Q: What does HSE06+D3 give for green phase BaY₂CuO₅?
A: The calculated bandgap is 3.82 eV.

In experiments on Ag5SbS4 (Cmc21), the band gap is 1.6 eV (stephanite).
Q: What does MS2 give for Ag₅SbS₄ (Cmc2₁, No. 36) (remark: it relaxed far from the starting structure)?
A: The calculated bandgap is 0.75 eV.

When InPS4 (I-4) is measured, the band gap is 3.44 eV.
Q: What does mBJ give for InPS₄ (I4̄, No. 82) (on the r2SCAN structure)?
A: The calculated bandgap is 3.37 eV.

Experiment gives GdN (Fm-3m) a band gap of 0.95 eV (film, 95 nm, optical absorption).
Task: estimate the LAK result for B1 GdN.
Answer: calculated bandgap 0.00 eV

In the lab, KH3Se2O6 (Pbcn) shows an optical gap of 4.88 eV (single crystal, 293 K, optical absorption edge).
Task: estimate the B3LYP result for KH₃Se₂O₆ (Pbcn, No. 60) (on the r2SCAN+rVV10 structure).
Answer: calculated bandgap 6.43 eV

Task: estimate the HSEsol result for Na2O (Fm-3m).
Answer: calculated bandgap 3.53 eV

Experimentally, Zr3N4 (I-43d) has a band gap of 1.6 eV (cubic Th3P4 type, direct; spectroscopy combined with theory, soft X-ray spectroscopy).
Task: estimate the HSE06 hybrid DFT result for c-Zr₃N₄ (I4̄3d, No. 220) (on the r2SCAN structure).
Answer: calculated bandgap 1.56 eV

When Hg3AsS4Cl (P63mc) is measured, the optical gap is 2.41 eV (taken as an indirect gap, at room temperature, from a Tauc plot of absorption, on a single crystal).
Task: estimate the HSE06, corrected for spin-orbit coupling result for Hg3AsS4Cl (P63mc).
Answer: calculated bandgap 2.53 eV